First-principles data

| crystal | symmetry | method | result | lab value |
|---|---|---|---|---|
| cristobalite-type GeO2 | P4_12_12 | GGA-PBE | density 3.66 g/cm³; energy above competing phases 7 meV/atom; cohesive energy 4.91 eV/atom | GeO2 (phase not stated): density 4.228 g/cm³ (298 K); GeO2 (tetragonal, P42/mnm): cohesive energy 4.9919 eV per atom (0 K) |
| hexagonal YIrPb | P-62m | r²SCAN | bulk modulus 118 GPa | - |
| triclinic VCl3 | P-1 | r2SCAN+U+rVV10 | magnetic moment 0.00 μB/atom | - |
| BaSiN2 | C2/c | HSE | calculated least direct gap 3.70 eV | BaSiN2 (Cmce): band gap 4.1 eV (powder, diffuse reflectance) |